DFT results

compound; space group; case; method; remark; result; experiment
CHfNZr; P4/mmm; -; DFT-PBEsol; -; calculated bandgap 0.00 eV; -
face-centered cubic Pt; -; -; revPBE; -; "DOS within ~0.2 eV of E_F 1.817 states/eV per atom; average band velocity magnitude at E_F 4.239 10⁵ m/s"; -
Li₂O₆SbTa; R3̄; -; SCAN; -; calculated E_g (direct) 3.949 eV; -
CdGeSb2Se5; P3m1; -; rev-vdW-DF2; doubtful: the gap is so narrow that the bands may be inverted; CBM effective mass 0.15 mₑ; -
CdFe₂O₈Sb₂Sr₂; I4/mmm; -; DFT-HSE06; -; calculated bandgap 0.00 eV; -
fcc Cu; -; -; DFT (LDA); -; "elastic stiffness constant C44 99.61 GPa; isotropic Poisson ratio (VRH) 0.361; longitudinal wave speed c_L in a polycrystal 5.308 km/s; S-wave velocity of the polycrystalline material 2.474 km/s; elastic-constant Debye temperature T_D 375.5 K"; C44 = 75.1 GPa (fcc, single crystal, 298 K), Poisson's ratio = 0.35 (annealed), longitudinal speed of sound = 4.7 km/s (polycrystal, 293 K), transverse speed of sound = 2.3 km/s (rolled), Debye temperature = 315 K (fcc)
GeS₂; Pa3̄; -; PBE+D3(BJ); -; "density ρ 4.278 g/cc; mean NN distance 2.442 angstrom; unit-cell parameter a 5.966 angstrom; shortest Ge–X distance (X any atom) 2.442 angstrom"; GeS2 (phase not stated): density = 2.9 g/cm³
C₄MoTi₂Zr; C2/m; (001)-plane biaxial strain: -1%; DFT-PBE; -; volume 10.7 Å³ per atom; -
cubic O₃SrTi; -; -; DFT (LDA); -; "isotropic Poisson ratio (VRH) 0.237; longitudinal wave speed c_L in a polycrystal 8.348 km/s; S-wave velocity of the polycrystalline material 4.900 km/s; elastic-constant Debye temperature T_D 717.1 K"; Poisson's ratio = 0.236, longitudinal speed of sound = 8.03 km/s (perovskite, isotropic aggregate), transverse speed of sound = 4.778 km/s (perovskite, 298 K, Hill average of single-crystal elastic constants, ultrasonic pulse), Debye temperature = 490 K
Ge₆Ir₇Ti₄; Im3̄m; -; PET-OMat-S (machine-learned potential); without LO-TO splitting; highest optical phonon frequency at Γ 285 1/cm; -
NbSi₄Ti; Amm2; +3% [001] uniaxial strain; DFT-PBEsol; -; "unit-cell parameter a 3.558 angstrom; b-axis length 3.502 angstrom; unit-cell edge length c 13.99 angstrom; density ρ 4.824 g/cc; mean NN distance 2.498 angstrom; smallest first-neighbour distance of titanium 2.565 angstrom"; -
FH₂La; P6/mmm; -; SevenNet-0 (machine-learned potential); -; B_0 70 GPa; -
Co₂MoP₄V; P6̄m2; +3% [0001] uniaxial strain; DFT-PBE; -; "DOS within ~0.2 eV of E_F 0.426 states/eV per atom; ΔE vs. the undeformed cell 9.188 meV per atom; uniaxial tensile stress (negative in compression) 7.459 GPa"; -
AgF₄Sb; Cmmm; -; DFT-PBEsol; -; enthalpy of formation -1.75 eV atom⁻¹; -
tetradymite-type Sb₂SeTe₂; R3̄m; (0001)-plane biaxial strain: -1%; DFT (LDA); -; volume 29.2 Å³ per atom; unstrained Sb2SeTe2 (R-3m): volume = 30.32 Å³/atom (302 K, diffraction)
ordered SnS₀.₅Se₀.₅; -; nanosheet, uniaxially strained by -1.2% along a shortest lattice vector; DFT-PBE; doubtful; IP 4.29 eV; -
In₂Se₄Zn; Fmm2; -; DFT-PBEsol; -; energy relative to the I4̄ ordering 1.534 meV per atom; -
CdMg₂O₄Zn; Imm2; -; MACE-MPA-0 (machine-learned potential); -; enthalpy of formation -1.99 eV atom⁻¹; -
BiSbTe₃; -; nanosheet, +0.5% in-plane biaxial strain; DFT-PBE; -; IP 5.16 eV; -
B2NP; P-6m2; -; GFN1-xTB (tight binding); doubtful: it relaxed to a cell whose proportions differ from the given one's by over 8%; volume 11.7 Å³ per atom; -
Mg2Zn2S3Se; P3m1; +1.6% biaxial strain in the (10-10) plane; HSE06@PBE; -; calculated E_g (direct) 2.815 eV; -
BaCa; Pm-3m; -; SevenNet-0 (machine-learned potential); -; volume 52.0 Å³ per atom; -
Co₂Ta; Fd3̄m; -; WC; -; DOS within ~0.2 eV of E_F 1.544 states/eV per atom; -
ordered Sn₀.₅Ge₀.₅Te; Cm; -; DFT (LDA); -; calculated E_g (direct) 0.216 eV; -